Calculated properties

compound, space group, case, functional, remark, result, experiment
InGaN2, P3m1, -, r2SCAN, -, calculated minimum direct energy gap 0.449 eV, "In0.5Ga0.5N (alloy, wurtzite, P63mc): band gap = 1.75 eV (film, 295 K, optical absorption)"
sphalerite (ZnS), -, -, PBE+D3(BJ), doubtful: it includes the strain energy of another functional's geometry, structural energy difference relative to the P3m1 form -1.06 meV/atom, -
SnGe3Se4, C2/m, +1% biaxial strain in the (001) plane, r2SCAN, -, calculated band-gap energy 0.00 eV, -
zinc-blende AlP, -, -, GW (G0W0 from LDA), -, calculated minimum direct energy gap 3.821 eV, "smallest direct gap = 3.62 eV (zincblende, 300 K, excitonic gap, photoluminescence)"
MnCoP, No. 62, -, PBEsol, -, volume per atom 10.8 A^3/atom, volume = 11.64 Å³/atom (diffraction)
ferroelectric LiTaO3, R3c, -, vdW-DF, -, bulk modulus B 117 GPa, "bulk modulus = 126.36 GPa (trigonal, 298 K, Hill average of measured adiabatic single-crystal elastic constants)"
CoPd, No. 123, -, MACE-MPA-0 (machine-learned potential), -, volume per atom 13.4 A^3/atom, -
RuAl, No. 166, -, PBEsol, -, electronic DOS in a window of about ±0.2 eV centered on the Fermi energy 0.734 states/eV per atom; average vF 4.248 10⁵ m/s, -
GeSi3C4, Pmm2, at 4 GPa, r2SCAN+rVV10, -, unit-cell parameter a 2.579 Å; b-axis lattice constant 2.818 Å; unit-cell parameter c 11.97 Å; calculated density 3.913 g/cc; average nearest-neighbor distance 1.860 Å; shortest C–neighbor distance in the first coordination shell 1.545 Å, -
Ba2ZrPbO6, No. 225, -2% biaxial strain parallel to (001), PBEsol, -, volume per atom 14.8 A^3/atom, -
BiAlO3, No. 161, P = 5 GPa, CHGNet 0.3.0 (machine-learned potential), -, bulk modulus B 168 GPa, -
Cr2AgTe4, No. 227, -, PBE, -, electronic DOS in a window of about ±0.4 eV centered on the Fermi energy 0.322 states/eV per atom; spin polarization around the Fermi energy 37.43 %; maximum local spin moment 2.716 μB, -